First-principles data

Task: estimate the HSE06 result for the (010) La5AuSn2 surface [Pbam, no. 55] (film 12.8 angstroms in thickness).
Answer: calculated E_g 0.0 eV

Task: estimate the HSE06+D3(BJ) result for Ga6Se5S [Cm, no. 8].
Answer: calculated E_g 2.0 eV

Task: estimate the M06-SX result for Ag2HgSiOTe3 [Cm, no. 8].
Answer: calculated E_g 1.2 eV

Q: What does HSE06 give for a (100) film of CaIr2GaSi (about 8 Å thick (on the ordered crystal's own axes), with Sr for the outermost Ca)?
A: The calculated E_g is 0.0 eV.

Q: What does HSE06 give for the (0001) Cu3Al surface [P6_3/mmc, no. 194] (film 8.4 angstroms in thickness)?
A: The calculated E_g is 0.0 eV.

Q: What does HSE06 give for In6AsP5 [P31m, no. 157]?
A: The calculated E_g is 1.3 eV.

Q: What does HISS give for the (10-11) surface of Ni6Ga8Al [R-3] (11.1 Å film)?
A: The calculated E_g is 0.0 eV.

In experiments on bulk TeO2 (P43212), the band gap is 3.69 eV (powder, 295 K, diffuse reflectance).
Q: What does HSE06 give for the (101) surface of paratellurite (tellurium dioxide) (film 8.1 angstroms in thickness)?
A: The calculated E_g is 3.4 eV.

Q: What does r2SCAN give for the (100) Pd5In2Ge surface [Pbam, no. 55] (film 5.6 angstroms in thickness)?
A: The calculated E_g is 0.0 eV.

Task: estimate the HSE06 result for Pd2Ni [Immm, no. 71].
Answer: calculated E_g 0.0 eV

Task: estimate the HSEsol result for the (110) MgInBi surface [F-43m, no. 216] (film 12.4 angstroms in thickness).
Answer: calculated E_g 0.0 eV

Q: What does LDA give for the (100) FeIr2 surface [C2/m, no. 12] (film 9.3 angstroms in thickness) (remark: not the ground state)?
A: The calculated E_g is 0.0 eV.

Q: What does BEEF-vdW give for the (11-20) Y2ZnGa3 surface [P3m1, no. 156] (film 8.7 angstroms in thickness)?
A: The calculated E_g is 0.0 eV.

Task: estimate the PBEsol+D3(BJ) result for the (100) SrCaGe surface [P4/nmm, no. 129] (film 22.0 angstroms in thickness).
Answer: calculated E_g 0.2 eV

Q: What does HSE06 give for a (100)-oriented slab of YPdAs (about 14 Å thick, orientation given in the ordered crystal's axes, with lutetium in place of the outermost yttrium)?
A: The calculated E_g is 0.0 eV.

Q: What does r²SCAN+SOC give for the (110) Ge3C2 surface [Imm2, no. 44] (film 4.9 angstroms in thickness)?
A: The calculated E_g is 0.0 eV.

Q: What does PBEsol give for the (001) surface of Sc5ZrRu6 [Immm] (20.2 Å film)?
A: The calculated E_g is 0.0 eV.

Q: What does HSE06 give for the (100) Co2PtPd surface [P4/nmm, no. 129] (film 4.0 angstroms in thickness)?
A: The calculated E_g is 0.0 eV.

Q: What does HSE12s give for Mg2Au3Bi [P4/mmm]?
A: The calculated E_g is 0.0 eV.

Task: estimate the HSE06 result for the (11-20) potassium hexahydridosilicate surface [P-3m1, no. 164] (film 5.3 angstroms in thickness).
Answer: calculated E_g 2.3 eV

Task: estimate the LDA result for the (11-20) Al2PSb surface [R3m, no. 160] (film 8.2 angstroms in thickness).
Answer: calculated E_g 0.9 eV

Task: estimate the HSE06 result for the (100) CaIrFeGe2 surface [I-4m2, no. 119] (film 8.1 angstroms in thickness).
Answer: calculated E_g 0.0 eV

Q: What does PBEsol give for CaCu3 [R-3m, no. 166]?
A: The calculated E_g is 0.0 eV.

Task: estimate the PBEsol result for Pd4Cu5 [I4/mmm, no. 139].
Answer: calculated E_g 0.0 eV